| compound | space group | system | method | remark | result | measured |
|---|---|---|---|---|---|---|
| theta-Al2O3 | C2/m | - | LDA | - | lattice constant a 11.71 Å; lattice constant b 2.899 Å; lattice constant c 5.600 Å | a = 11.86, c = 5.63 Å (powder, X-ray diffraction, on the paper's own axes) |
| GaAl2P3 | P3m1 | neutral P-on-Ga antisite, 24-atom cell, from the pure elements | PBE+D3(BJ) | doubtful: it includes the strain energy of another functional's geometry | defect formation energy 2.60 eV | - |
| GeSi2N4 | P2_1/m | (010)-oriented surface, 5.9 Å film | PBE | - | electron affinity 4.36 eV | - |
| CdS | P63mc | (10-10) surface, 3.6 Å film | WC | - | calculated band gap 2.11 eV | bulk CdS (sphalerite, F-43m): band gap 2.42 eV (298 K) |